Calculated properties

Task: estimate the WC result for the (100) surface of beta-GaAlO3 (C2/m) (11.8 Å film) (remark: doubtful: it includes the strain energy of another functional's geometry).
Answer: surface energy per unit area 0.9 J m⁻²

Q: What does DFT-LDA give for Se_Mo^0 in WMoSe4 (Pmmn, no. 59) (24-atom cell) (remark: doubtful: the moment doesn't fit the electron count, so bands are partly filled on this k-mesh)?
A: The calculated widest band gap in the vicinity of the Fermi level is 0.323 eV and the calculated highest occupied to lowest unoccupied eigenvalue gap is 0.000 eV.
Experiment gives Mo0.5W0.5Se2 (monolayer, P63/mmc) an optical gap of 1.65 eV (monolayer, 12 K, photoluminescence).

Q: What does r²SCAN give for the corundum-type Ti2O3 (0001) surface (4.7 Å film)?
A: The surface energy per unit area is 1.3 J m⁻².

Task: estimate the GGA-PBE result for Ti2Mo2CN (Imm2, no. 44).
Answer: D(E) averaged from about 0.2 eV below to about 0.2 eV above E_F 0.843 states/eV per atom

Q: What does PET-OMat-S+D3(BJ) (machine-learned potential) give for B2SbP (P-4m2, no. 115)?
A: The volume per atom is 14 Å^3/atom.

Q: What does DFT-LDA give for a 2D slab of 2H-WSSe (4 layers) (remark: doubtful)?
A: The electron work function is 3.6 eV.

Q: What does GGA-PBEsol give for SnGe2N4 (P21/m) (remark: doubtful)?
A: The hole effective mass (harmonic mean over directions) is 4.952 m_0.

Task: estimate the GGA-PBEsol result for WC-type NbN (P-6m2).
Answer: a 2.934 angstrom and lattice parameter c 2.856 angstrom
Experiment gives it a = 2.95, c = 2.772 Å (WC type, N-deficient, NbN0.80-NbN0.90).

Q: What does GGA-PBE give for a neutral Ge vacancy in alpha-GeTe (R3m) (under +1% of biaxial strain in the (0001) plane, 32-atom cell, Te-rich) (remark: doubtful: it includes the strain energy of another functional's geometry)?
A: The defect formation enthalpy ΔH_f is 0.3 eV.

Task: estimate the RPBE result for a thin film exposing the (010) face of HfTiSi2 (about 10 Å thick (on the ordered crystal's own axes)).
Answer: D(E) averaged from about 0.2 eV below to about 0.2 eV above E_F 0.693 states/eV per atom

Q: What does revPBE give for rock-salt PbTe (Fm-3m)?
A: The calculated E_gap is 0.8 eV.
Measurements on it find a band gap of 0.19 eV (rock salt, 4 K, earlier experiment).

Task: estimate the GGA-PBEsol result for V_Y^0 in LaYO3 (P3m1, no. 156) (30-atom cell, from the pure elements).
Answer: defect formation enthalpy ΔH_f 12.8 eV

Q: What does GGA-PBEsol give for In2AlGaS6 (R3, no. 146) (remark: doubtful)?
A: The average ε_∞ is 9.327 and the long-wavelength index of refraction (isotropic average) is 3.054.

Q: What does PET-OMAD-S+D3(BJ) (machine-learned potential) give for Ga2AlAs3 (Imm2, no. 44)?
A: The ΔH_f is -0.3 eV/atom.

Q: What does r2SCAN+rVV10 give for a 2D slab of Ni2Cl3Br (C2/m, no. 12) (1 layer)?
A: The electron affinity (EA) is 5.0 eV.

Q: What does PET-OMat-S (machine-learned potential) give for Ge_Al (next to 4 Ag and 8 Al) in AgAl3 (C2/m, no. 12) (1 in 27)?
A: The ΔE_sub is 0.4 eV.

Task: estimate the DFT-LDA result for Se_Sb^0 (next to 3 Se and 3 Te) in BiSb3Se3Te3 (P1, no. 1) (30-atom cell, from the pure elements).
Answer: defect formation enthalpy ΔH_f 1.1 eV

Q: What does HSE03 give for the Sc3AlN4 (010) surface (C2/m, no. 12) (6.2 Å film) (remark: doubtful: the cells may differ in a second way, such as a distortion that only some of them made, so their differences needn't come from the stated change)?
A: The calculated E_gap is 2.0 eV.

Q: What does GGA-PBEsol give for V_Ge^0 (site 4 of 5) in GeC (P3m1, no. 156) (30-atom cell)?
A: The highest spin moment of any atom is 0.376 μB.

Q: What does GGA-PBEsol give for the CdZn4S5 (11-20) surface (R3m, no. 160) (7.7 Å film)?
A: The E_vac − E_VBM is 6.1 eV.

Q: What does rev-vdW-DF2 give for a 2D slab of CuSnO2 (P4mm, no. 99) (2 layers)?
A: The average nearest-neighbor distance is 2.020 angstrom, the thickness between the outermost atoms is 6.056 angstrom and the average interlayer spacing is 4.496 angstrom.

Task: estimate the GGA-PBEsol result for Si5C3 (P-43m, no. 215) (remark: doubtful).
Answer: G_Hill 124.0 GPa, VRH Young's modulus 297.6 GPa, mixing energy relative to Si and C in the Fd-3m structure 156.0 meV per atom, Hill-averaged Poisson ratio 0.200, Vickers hardness predicted by an empirical model 18.73 GPa and polycrystalline longitudinal sound velocity 10.62 km s⁻¹

Task: estimate the MEAM (force field) result for the (110) surface of L10 PtNi (P4/mmm) (7.6 Å film).
Answer: surface energy per unit area 2.2 J m⁻²

Q: What does r2SCAN+rVV10 give for a 2D slab of TiSeTe (P3m1, no. 156) (1 layer) (remark: doubtful)?
A: The electron work function is 4.8 eV.

Task: estimate the MACE-MPA-0+D3(BJ) (machine-learned potential) result for Sc2YInO6 (R3).
Answer: ΔH_f -3.2 eV/atom

Task: estimate the EAM (force field) result for the Fe3Co (010) surface (Immm, no. 71) (4.0 Å film).
Answer: surface energy per unit area 1.6 J m⁻²

Task: estimate the WC result for the (10-10) surface of wurtzite CdTe (P63mc) (16.1 Å film).
Answer: calculated E_gap 1.0 eV
As measured, CdTe (P63mc) has a band gap of 1.47 eV (film, UV-Vis absorption).

Task: estimate the r²SCAN result for the NbPS (001) surface (Immm, no. 71) (18.0 Å film).
Answer: electron work function 5.2 eV

Q: What does GGA-PBE give for S_Nb^0 in a sheet of NbS2 (36-atom cell, S-rich)?
A: The defect formation enthalpy ΔH_f is 1.1 eV.

Task: estimate the PBE+D3(BJ) result for I_S in Hf2SSeTe2 (P3m1, no. 156) (1 in 4).
Answer: D(E) averaged from about 0.4 eV below to about 0.4 eV above E_F 0.433 states/eV per atom

Q: What does PET-OMAD-S+D3(BJ) (machine-learned potential) give for a 2D slab of Ga6Te5Se?
A: The ΔH_f is -0.2 eV/atom.

Q: What does RPBE give for GaAl (R-3m, no. 166)?
A: The D(E) averaged from about 0.2 eV below to about 0.2 eV above E_F is 0.391 states/eV per atom and the Fermi-surface average of v_F is 14.28 10⁵ m/s.